Calculations on CuInTeS (I2_12_12_1) with r2SCAN yield a r2SCAN phonon thermal conductivity in the a direction at 300 K from Boltzmann transport theory of 5.76 W/(m K), a lattice thermal cond. κ_latt ∥ b (T = 300 K, r2SCAN, Boltzmann eq.) of 5.45 W/(m K), a c-axis lattice thermal conductivity at 300 K from the Boltzmann transport equation with r2SCAN of 4.52 W/(m K), a MFP below which phonons contribute 50% of κ_lat at 300 K (r²SCAN, BTE) of 94.1 nm, an isotope-pure κ_ph at T = 300 K, averaged over directions (BTE, r2SCAN) of 5.30 W/(m K) and a 4-phonon to total scattering rate ratio for heat-carrying modes (phonon BTE, r2SCAN, 300 K) of 19.6 %.

Calculations on NdNiO2 (neodymium nickel oxide) (P4/mmm) with r²SCAN+DMFT at 600 K, paramagnetic, with an assumed rate for phonons (remark: with mostly assumed scattering) yield a DMFT resistivity at 600 K of 311 micro-ohm cm.

Calculations on SrCu2GeS4 (P3_221) with HSE06 yield an aa component of the lattice thermal conductivity tensor at 300 K (phonon Boltzmann equation, DFT-HSE06) of 1.38 W/(m K), a b-axis lattice thermal conductivity at 300 K (HSE06, phonon BTE) of 1.38 W/(m K), a lattice thermal cond. κ_latt ∥ c (T = 300 K, HSE06, Boltzmann eq.) of 1.22 W/(m K), a HSE06 BTE mean free path Λ_50 at 50% thermal conductivity accumulation at 300 K of 31.5 nm, an average lattice thermal conductivity without isotope scattering at 300 K from the Boltzmann transport equation using HSE06 of 1.33 W/(m K) and a 4-phonon scattering normalised by total scattering for heat-transporting modes at 300 K (phonon Boltzmann equation, HSE06 hybrid DFT) of 8.7 %.

With isotropic Eliashberg theory in r²SCAN, we obtain for Ba2Nb5O9 (P4/mmm) a superconducting transition temperature from isotropic Eliashberg theory of 0.0 K.

Calculations on grattarolaite (Fe3O3(PO4)) with HSE06 yield a calculated direct gap E_g^dir of 3.85 eV.

With strained cells' levels (r²SCAN, without spin-orbit coupling), we obtain for Ag2MgGeS4 (I-4) a CBM deformation potential E_def of 4.4 eV.

Calculations on Li5Sr2Al5 intermetallic (Pmmm) with r²SCAN+rVV10 yield a bulk modulus B_0 of 37 GPa.

With HSE06, we obtain for Ag2Ta4O11 (silver tantalum oxide) (R-3c) a calculated direct gap E_g^dir of 4.22 eV, a calculated band gap with SOC of 4.12 eV, a crystallographic density D_x of 9.00 g/cc and an E_hull (compound itself excluded from the hull) of -18 meV per atom. Experimentally, Ag2Ta4O11 (R-3c) has a band gap of 3.9 eV (powder).

Calculations on CuMg2InS4 (Pmn21) with TASK yield a calculated E_gap of 2.2 eV.

With r2SCAN, we obtain for MgAg3Sn intermetallic (P2_1/m) a V/N of 19 Å3/atom.

Calculations on Cu2GaS3 (Cc) with r2SCAN yield a formation energy from the elements of -0.6 eV per atom.

Calculations on the (110) surface of YBiO4 (P2/c) with r2SCAN yield a surface formation energy of 1.0 J/m^2.

Calculations on Sc3Mo4 intermetallic (R-3m) with Meep, on r²SCAN yield a polarization extinction ratio (PER) of the wire grid at 365 nm of 37.2 dB and a wire grid polarizer transmission (365 nm) of 66 %.

With r2SCAN, we obtain for MgRuO4 (magnesium ruthenium oxide) (P2/c) a largest site-resolved magnetic moment of 0.83 μB, a saturation magnetic polarisation J_s of 0.00 T and a magnetic energy difference ΔE = E_other − E_FM (lowest-energy other order) of -53 meV per magnetic atom.

With r²SCAN+rVV10, we obtain for La4P3S (Cmmm) a plasma frequency along the a axis of 3.42 eV, a b-axis plasma energy ħω_p of 3.40 eV, a ħω_p,c of 3.47 eV and a largest principal plasma frequency of 3.47 eV.

With r²SCAN+U, we obtain for SrCoGe2O6 (C2/c) a shear modulus of elasticity of 51 GPa and a Young's modulus of 133 GPa.

With r²SCAN+rVV10, we obtain for the (10-14) surface of In3Se (R-3m) an electron work function of 3.9 eV.

Calculations on the (11-3) face of Sc2Ti3Si4 (scandium titanium silicide) (P2_1/c) with r2SCAN yield an electron work function of 3.8 eV.

Calculations on magnesium cyanamide (R-3m) (temperature: 300) with derived from AMSET without the carriers' screening of phonons (r²SCAN's bands fitted to HSE06's, with spin-orbit coupling), and from the phonons' Boltzmann equation (r²SCAN) yield a dimensionless figure of merit at 900 K, optimized over hole concentration, with the phonon thermal conductivity scaled from 300 K of 0.082.

Calculations on post-perovskite ferric oxide with r²SCAN+U yield a V/N of 10 Å3/atom. Experimentally, Fe2O3 (R-3c) has a volume of 10.06 Å³/atom (diffraction).

With PBEsol, we obtain for Ga3O3N (R-3m) a magnetic moment of 0.0 μB per atom.

With DD-r²SCANH with spin-orbit coupling, we obtain for Ag2ZnSiO4 (Pc) an E_g^dir − E_g (DD-r2SCANH) of 0.11 eV.

With MPB, on r²SCAN with the gap of HSE06, we obtain for wurtzite GaSb (P63mc) (remark: the shortest wavelength that was tried) a minimum wavelength for anomalous GVD in a waveguide of 1939 nm.

Calculations on fresnoite-type K2V3O8 with r²SCAN+DMFT at 600 K with no U on the anions, paramagnetic, at long wavelengths yield a zero-frequency electronic refractive index n(0) within DMFT of 2.039.

With r2SCAN, we obtain for Al4C2SeS (I-4) a crystallographic density D_x of 3.19 g/cc, an E_hull (compound itself excluded from the hull) of 8 meV per atom and an E_coh of 5.02 eV per atom.

Calculations on MgCdZn2Te4 (I-42m) (carriers: electrons) with PBEsol, with the gap widened to HSE06's yield an optical dielectric constant ε_∞ with the gap opened to match HSE06 of 7.0 and a static dielectric constant ε_0 with a scissor correction to the HSE06 gap of 9.7.

Calculations on Sc2RuIn intermetallic (P4/mmm) with r2SCAN yield a formation energy from the elements of -0.7 eV per atom.

Calculations on scheelite-type potassium pertechnetate with r2SCAN yield a crystallographic density D_x of 3.31 g/cc, an E_hull (compound itself excluded from the hull) of -157 meV per atom and an E_coh of 4.93 eV per atom.

With HSE06, we obtain for CdBeSe2 (cadmium beryllium selenide) (I-42d) (temperature: 300) a lattice thermal cond. κ_latt ∥ c (T = 300 K, HSE06, Boltzmann eq.) of 6.94 W/(m K).

Calculations on TiCuSn intermetallic (P6_3mc) with r²SCAN+rVV10, from the optical spectrum yield a free-carrier plasma frequency ω_p of 2.14 eV.

With HSE06, we obtain for AgHg2InSe4 (silver mercury indium selenide) (I-42m) (temperature: 300) (remark: k-mesh untested) a HSE06 BTE lattice thermal conductivity κ_L in the best-conducting direction at 300 K of 0.79 W/(m K), an average lattice thermal conductivity without isotope scattering at 300 K from the Boltzmann transport equation using HSE06 of 0.77 W/(m K), an aa component of the lattice thermal conductivity tensor at 300 K (phonon Boltzmann equation, DFT-HSE06) of 0.79 W/(m K), a b-axis lattice thermal conductivity at 300 K (HSE06, phonon BTE) of 0.79 W/(m K) and a lattice thermal cond. κ_latt ∥ c (T = 300 K, HSE06, Boltzmann eq.) of 0.72 W/(m K).

Calculations on Ca2Hf7O16 (calcium hafnium oxide) (R-3) (temperature: 300) with Boltzmann equation in PET-MAD, on a structure that the potential relaxed and DFT didn't yield a Tr(κ_L)/3 at 300 K (BTE, ML interatomic potential) of 5.52 W/(m K), a largest principal value of the lattice thermal conductivity tensor at 300 K (machine learning interatomic potential, phonon BTE) of 5.70 W/(m K), a smallest principal value of the MLIP-based BTE lattice thermal conductivity tensor at 300 K of 5.18 W/(m K), a max/min LTC anisotropy at 300 K (MLIP-BTE) of 1.10, a directionally averaged lattice thermal conductivity κ_L of the isotopically pure crystal at 300 K from the phonon BTE with an ML potential of 5.53 W/(m K) and an average phonon broadening relative to mode frequency at 300 K from the BTE with a machine-learning force field of 2.34 %.